LaNiAl4Ge2 (R-3m) by r²SCAN+rVV10 => volume 19.3 Å³/atom
SnHfNb2S8 (P2/m) by rVV10 => volume 21.9 Å³/atom
Mg2In2S2Se3 (P-3m1) by r²SCAN+D3(BJ) => volume 24.2 Å³/atom
ordered In0.25Al0.25Ga0.5P0.75As0.25 (Pm) by MACE-MPA-0+D3(BJ) (machine-learned potential) => volume 22.2 Å³/atom
IrNiCu (I4mm), under 2.5 GPa by MS0 => volume 11.8 Å³/atom
krypton (Kr) (Pm-3n), under 6 GPa by r²SCAN+D3(BJ) => volume 30.9 Å³/atom
Sn2TiSe4Te2 (C2/m), at 4.5 GPa by HSE06+D3(BJ) => volume 23.0 Å³/atom
bromosilane (SiH3Br) (Cmc21) by MACE-MPA-0+D3(BJ) (machine-learned potential) => volume 17.1 Å³/atom
ordered HgSe0.5Te0.5 (R3m), +1.5% biaxial strain parallel to (11-20) by r²SCAN => volume 33.0 Å³/atom
ordered Mg0.6Zn0.4S0.6Se0.4 (R3m), uniaxially strained by -2.25% along [1-100] by GGA-PBEsol => volume 22.3 Å³/atom
CrMn2Ni (Fm-3m) by r²SCAN (remark: doubtful) => volume 14.0 Å³/atom
Cu10InSn (C2/m), -2.4% biaxial strain parallel to (010) by HSE06 => volume 13.4 Å³/atom
AuS2Br (C2221) by r²SCAN+D3(BJ) => volume 26.1 Å³/atom
wurtzite gallium phosphide (P63mc), uniaxially strained by +0.8% along [11-20] by LDA => volume 20.1 Å³/atom [experiment: unstrained GaP (F-43m): volume = 20.24 Å³/atom (diffraction)]
B4P2AsSb (P-4m2) by TPSS => volume 13.7 Å³/atom
PbGeSi (C2/m) by r²SCAN => volume 27.0 Å³/atom
InGaSSe2 (Cc), -0.5% biaxial strain parallel to (010) by PET-MAD-S 1.6 (machine-learned potential) => volume 26.2 Å³/atom
VWPt6 (P-6m2) by HISS+SOC => volume 14.7 Å³/atom
Nb3CN2 (Amm2) by r²SCAN => volume 11.7 Å³/atom
ordered Sc0.5Al0.5N (P3m1), under 2.5 GPa by LDA => volume 11.7 Å³/atom
CaIrGe3 (I4mm) by r²SCAN => volume 19.5 Å³/atom
ZrRhAu2 (P4/mmm) by r²SCAN => volume 17.2 Å³/atom
Cs2AgAuTiS4 (C222), under 0.5 GPa by MS-PBEl => volume 28.4 Å³/atom
AgSnGaF6 (P312), -1% biaxial strain parallel to (11-20) by r²SCAN => volume 15.1 Å³/atom